First-principles data

SOGGA run on aluminium tetraoxycarbide (Cmc2_1), In substituting for Al (In_{Al}) (site 2 of 3), substituted fraction x = 1/24 finished: computed largest gap near E_F = 3.515 eV, computed highest occupied to lowest unoccupied eigenvalue gap = 3.515 eV
DD-r2SCANH run on Ba3BiNaO6 (R-3c) finished: computed largest gap near E_F = 4.553 eV, computed highest occupied to lowest unoccupied eigenvalue gap = 4.553 eV
DFT (PBEsol) run on CsFeO8S2 (P-3), N substituting for O (N_{O}) (2-fold site), x_N = 12.5% (remark: not the ground state) finished: computed largest gap near E_F = 2.641 eV, computed highest occupied to lowest unoccupied eigenvalue gap = 0.565 eV
HSE06 hybrid DFT run on CoO2Se2Sr2Zn (Cm), neutral Se vacancy defect (Vac_{Se}) (next to 3 Co), 32 atoms/cell (remark: doubtful: the cell, or its vacuum, may be too small for this result) finished: computed largest gap near E_F = 1.692 eV, computed highest occupied to lowest unoccupied eigenvalue gap = 1.692 eV
DD-r2SCANH run on Cu2LaO4Y (P-3m1) finished: computed largest gap near E_F = 4.482 eV, computed highest occupied to lowest unoccupied eigenvalue gap = 4.482 eV
HSE06 hybrid DFT run on As3In4P (Pmn2_1), neutral As vacancy defect (Vac_{As}) (site 1 of 3), 32 atoms/cell finished: computed largest gap near E_F = 0.280 eV, computed highest occupied to lowest unoccupied eigenvalue gap = 0.000 eV
HSE06 hybrid DFT run on Mg3S2Te4Zn3 (P1), Cu substituting for Mg (Cu_{Mg}) (next to 2 S and 2 Te), substituted fraction x = 1/9 finished: computed largest gap near E_F = 1.489 eV, computed highest occupied to lowest unoccupied eigenvalue gap = 0.636 eV, net spin magnetization integrated over the cell = 1 μ_B, maximum spin magnetic moment on a single atom = 0.207 μ_B
r2SCAN meta-GGA run on CsLiTlBi (R3m), Sb substituting for Bi, 1 in 8 finished: computed largest gap near E_F = 0.639 eV, computed highest occupied to lowest unoccupied eigenvalue gap = 0.639 eV
HSE06 hybrid DFT run on CsRb2Au3As2 (R-3m), neutral Cs vacancy, 32-atom cell finished: computed largest gap near E_F = 1.791 eV, computed highest occupied to lowest unoccupied eigenvalue gap = 0.000 eV
HSE06 hybrid DFT run on InGa4As2Sb3 (I-4m2), Te substituting for Sb (next to 4 Ga), 1 in 15 finished: computed largest gap near E_F = 0.293 eV, computed highest occupied to lowest unoccupied eigenvalue gap = 0.000 eV
TM run on chalcopyrite CdGeAs2 (I-42d), Sc substituting for Cd, 1 in 10 finished: computed largest gap near E_F = 0.220 eV, computed highest occupied to lowest unoccupied eigenvalue gap = 0.000 eV; vs observed: undoped CdGeAs2 (I-42d): band gap 0.57 eV
HSE06 hybrid DFT run on 6H-carborundum, Ir substituting for Si (Ir_{Si}) (site 2 of 3), substituted fraction x = 1/24 finished: computed largest gap near E_F = 0.951 eV, computed highest occupied to lowest unoccupied eigenvalue gap = 0.055 eV, net spin magnetization integrated over the cell = 1 μ_B, maximum spin magnetic moment on a single atom = 0.341 μ_B; vs observed: undoped SiC (6H, P63mc): band gap 3.0 eV (indirect)
HSE06 hybrid DFT run on AgAlS4Zn2 (I-42m), Au substituting for Zn (Au_{Zn}), substituted fraction x = 1/8 finished: computed largest gap near E_F = 2.075 eV, computed highest occupied to lowest unoccupied eigenvalue gap = 0.556 eV, net spin magnetization integrated over the cell = 1 μ_B, maximum spin magnetic moment on a single atom = 0.277 μ_B
evGW0@r2SCAN run on AgCuZnSiTe4 (I-4) finished: computed largest gap near E_F = 0.770 eV, computed highest occupied to lowest unoccupied eigenvalue gap = 0.770 eV
PBEsol0 run on PbRb2S4Th (P2/m) finished: computed largest gap near E_F = 3.279 eV, computed highest occupied to lowest unoccupied eigenvalue gap = 3.279 eV
GAM run on STe2Zn3 (P6_3mc), P substituting for S (P_{S}), substituted fraction x = 1/8 finished: computed largest gap near E_F = 0.760 eV, computed highest occupied to lowest unoccupied eigenvalue gap = 0.000 eV